Calculated properties

Crystal, Space group, System, measured, Theory, Remark, Result
YPdZnGe2, I-4m2, "Li_Pd, 1 in every 5 substituted", -, r²SCAN, -, average DOS within approximately ±0.4 eV of the Fermi level 0.214 states/eV per atom
paramontroseite VO2, Pnma, "Cr substituting for V, 1 in 8", -, PBEsol, -, substitution energy E_sub 1.15 eV
Cu6Zn5Ge, P2/m, "Vac_Cu^{0} (next to 4 Cu, 1 Ge and 7 Zn), supercell size: 24 atoms", -, LDA, -, average DOS within approximately ±0.4 eV of the Fermi level 0.258 states/eV per atom
TiIrGe, Pnma, "(001) surface, 7.3-Å-thick slab", -, SevenNet-l3i5 (machine-learned potential), -, surface energy σ 1.46 J m⁻²
Ca2Ta2O7, C2/m, "(110) surface, 16.3 Å film", -, AM05, -, VBM depth below vacuum 6.21 eV
HfTa2MoC3, R3m, "Pb substituting for Ta (site 1 of 2), 1 in 8", -, HSE06, -, substitution energy E_sub 3.64 eV
VNiGa, I4mm, "neutral antisite vanadium on the nickel sublattice, supercell size: 27 atoms", -, BEEF-vdW, -, average DOS within approximately ±0.4 eV of the Fermi level 0.833 states/eV per atom; spin polarisation of the electronic states near the Fermi level -3.32 %; net spin magnetic moment per cell 1.603 Bohr magnetons; largest local magnetic moment (spin contribution) 0.844 Bohr magnetons
magnesium metasilicate post-perovskite, -, "Cr_Si, dopant: Cr, 8.33%", -, r²SCAN-L, -, net spin magnetic moment per cell 2 Bohr magnetons; largest local magnetic moment (spin contribution) 1.956 Bohr magnetons
Nb2Rh5Pt5, C2/m, "(100) surface, 10.4-Å-thick slab", -, HISS, -, average DOS within approximately ±0.2 eV of the Fermi level 0.694 states/eV per atom
Ru2RhCo3, P3m1, "(11-20) surface, 6.6-Å-thick slab", -, PBEsol, -, avg. NN distance rNN 2.431 Å; slab thickness between the outermost nuclei 5.222 Å; minimum atomic pair distance r_min 2.329 Å
VAu3, P4/nmm, "(100) surface, 9.3-Å-thick slab", -, HSE06, -, vacuum work function 4.65 eV
Ta4W, I4/m, "(100) surface, 7.3-Å-thick slab", -, LDA, doubtful: it includes the strain energy of another functional's geometry, surface energy σ 3.46 J m⁻²
GaAl2PSb2, Imm2, "(100) surface, 6.3-Å-thick slab", -, MS1, -, VBM depth below vacuum 5.32 eV
MgHfZn, P4/nmm, "(100) surface, 8.0-Å-thick slab", -, rev-vdW-DF2, -, average DOS within approximately ±0.2 eV of the Fermi level 0.686 states/eV per atom
YMn4Al8, I4/mmm, "neutral Y-on-Al antisite (12-fold site), 26-atom cell", -, r²SCAN, -, average DOS within approximately ±0.4 eV of the Fermi level 0.620 states/eV per atom
ordered Mg0.8Zn0.2Cu, P4/mmm, "(110) surface, 8.7-Å-thick slab", -, SevenNet-0 (machine-learned potential), -, surface energy σ 0.81 J m⁻²
NbMo2Se4Te2, -, "Vac_Te^{0} in a sheet, pure-element reservoirs, 27-atom supercell", -, PBEsol, -, formation energy E_f 1.96 eV
triiron silicide (Fe3Si), Fm-3m, "Ni_Si, 1 in every 8 substituted", -, r²SCAN, -, "unit-cell edge length a 5.635 Å; doped-site bond distance d_avg, averaged over the 8 nearest neighbours 2.441 Å; relative variation of the volume per atom 0.751 %"
TaMoAs4, P2/m, -, -, r²SCAN, -, average DOS within approximately ±0.4 eV of the Fermi level 0.323 states/eV per atom
Ti5C4O, Immm, "(001) surface, 22.8-Å-thick slab", -, r²SCAN+rVV10, -, vacuum work function 3.54 eV
KB3H8, Cmcm, -, "a = 7.426, b = 8.081, c = 8.196 Å (298 K, diffraction, on the paper's own axes)", r²SCAN, -, unit-cell parameter b 7.941 Å; lattice constant c 8.027 Å
Ga2Al4As3Sb3, P3m1, -, -, LDA, -, calculated energy separation between the highest filled and lowest empty states 0.000 eV
Co3Cu, R-3m, "(11-20) surface, 7.4 Å film", -, HISS, doubtful: it includes the strain energy of another functional's geometry, surface energy σ 1.50 J m⁻²
monoclinic V6C5, C2/m, -, -, r²SCAN, -, unit-cell edge length a 5.090 Å; unit-cell parameter b 8.781 Å; lattice constant c 5.067 Å
Au3Sb2, P21/c, -, -, rev-vdW-DF2, -, average DOS within approximately ±0.4 eV of the Fermi level 0.353 states/eV per atom
CaGa4O7, C2/c, -, -, r²SCAN+D3(BJ), doubtful: it includes the strain energy of another functional's geometry, enthalpy of formation -2.33 eV/atom
Ti2Pt2GaSb, I-42d, "Nb_Ti, 1 in every 8 substituted", -, r²SCAN, -, "unit-cell edge length a 6.100 Å; lattice constant c 12.17 Å; doped-site bond distance d_avg, averaged over the 10 nearest neighbours 2.896 Å; relative variation of the volume per atom 0.563 %"
Sc2MnRh3, Cmmm, "(010) surface, 6.6-Å-thick slab", -, HSEsol, -, magnetization M 0.80 μB/atom
calcium metagermanate perovskite, Pnma, "(100) surface, 8.0-Å-thick slab", -, vdW-DF3-opt2, -, conduction band minimum below the vacuum level 4.63 eV
Ba3Ag8, Immm, -, -, r²SCAN, -, average DOS within approximately ±0.4 eV of the Fermi level 0.363 states/eV per atom
ordered KAlSe1.5S0.5, P1, -, -, HSE06, -, enthalpy of formation -1.32 eV/atom
B1 lead selenide, -, -, "band gap = 0.18 eV (rocksalt, 82 K, optical absorption)", HSE06, -, calculated largest spacing between adjacent energy levels near the Fermi level 0.791 eV; calculated energy separation between the highest filled and lowest empty states 0.791 eV